| compound | space group | system | theory | theoretical band-gap energy [eV] | experiment |
|---|---|---|---|---|---|
| GeSe | - | sheet | HSE06 | 1.3 | - |
| monoclinic gallium aluminum nitride (Ga3Al5N8) | Cm | under biaxial strain of -1.5% in the (001) plane, other dimensions fixed | HSE06@PBE | 4.8 | - |
| tetragonal niobium fluoride (NbF5) | I4/m | - | HSE06@PBE | 7.0 | - |
| rhombohedral ZnSiO3 | R3m | - | PBE+D3(BJ) | 0.0 | - |
| tetragonal lanthanum bismuth aluminum oxide (LaBiAl2O6) | I-42m | - | HSE06@PBE | 3.9 | - |
| indium gallium telluride (InGaTe2) | - | ultrathin sheet | PBEsol | 1.3 | - |
| monoclinic Mg2GeSiN4 | P2_1 | (010) plane strained biaxially by +0.5% | PBE+D3 | 3.4 | - |
| orthorhombic hafnium oxide (HfO2) | Pca2_1 | - | GW (G₀W₀@PBE) | 5.9 | HfO2 (phase not stated): band gap = 6.0 eV (gate dielectric) |
| tetragonal cadmium zinc selenide (CdZn4Se5) | I-4m2 | (001) plane strained biaxially by +2.4% | PBE | 0.8 | Cd0.2Zn0.8Se (alloy, zincblende, F-43m): band gap = 2.37 eV (film, 300 K, spectroscopic ellipsometry) |
| rhombohedral Mo2CSi | R-3m | - | PBE | 0.0 | - |
| rhombohedral lead tin selenide (PbSnSe2) | R-3m | under 2 GPa | PBE | 0.0 | - |
| ScInN2 | P4/mmm | - | GW (G₀W₀@PBE) | 1.4 | - |
| In2GaAlN4 | I-42m | - | vdW-DF-cx | 0.7 | - |
| LuSbN2F2 | P-4m2 | - | PBE0@PBE | 2.2 | - |
| defect chalcopyrite ZnGa2Se4 | - | - | LDA | 1.4 | band gap = 2.2 eV (defect chalcopyrite, 298 K, approximate) |
| Li2SnMoO6 | R-3 | -3% biaxial strain in the (0001) plane | HSE06 | 3.8 | - |
| rhombohedral magnesium zinc oxide (MgZnO2) | R-3m | (0001) plane strained biaxially by -1% | HSE06@PBE | 4.2 | MgZnO2 (alloy, P63mc): band gap = 4.5 eV (film) |
| tetragonal magnesium cadmium telluride (MgCdTe2) | P-4m2 | -2.4% [001] uniaxial strain, lateral dimensions fixed | HSE06@PBE | 2.2 | - |
| hexagonal lithium ruthenium nitride (LiRuN) | P6_3mc | (0001) plane strained biaxially by +0.8% | PBE0 | 1.3 | - |
| trigonal scandium gallium nitride (ScGaN2) | P3m1 | - | HSE06 | 3.2 | - |
| tetragonal Hf2ZrCN2 | I4/mmm | (001) plane strained biaxially by -0.8% | revPBE | 0.0 | - |
| orthorhombic CdZnGeO4 | Imma | (010) plane strained biaxially by +1.5% | PBE | 0.8 | - |
| cubic aluminum nitride (AlN) | Fm-3m | (111) plane strained biaxially by -0.8% | HSE06 | 6.3 | unstrained AlN (wurtzite, P63mc): band gap = 6.2 eV (298 K) |
| trigonal gallium bismuth oxide (GaBiO4) | P3_121 | under biaxial strain of +3% in the (0001) plane, other dimensions fixed | HSE06@PBE | 2.4 | - |
| LaBa2TaO6 | C2/m | - | PBEsol | 3.6 | - |
| monoclinic lead tin oxide (Pb3SnO4) | Pm | (001) plane strained biaxially by -2% | HSE06@PBE | 2.5 | - |
| omega-phase Nb | - | - | rSCAN | 0.0 | Nb (Im-3m): band gap = 0 eV (a metal, no gap) |
| monoclinic Ga2Al2GeO8 | Cm | - | PBE | 3.0 | - |
| ScTaO4 | Cmmm | - | HSE06 | 4.0 | - |
| monoclinic zinc gallium aluminum oxide (Zn6GaAl3O12) | Cm | - | PBE0 | 3.9 | - |
| monoclinic iridium cobalt nickel silicide (IrCoNi2Si4) | Pm | - | PBE | 0.0 | - |
| SrHfRu2Ge2 | Pmn21 | +2% uniaxial strain along [010], other dimensions held | AM05 | 0.0 | - |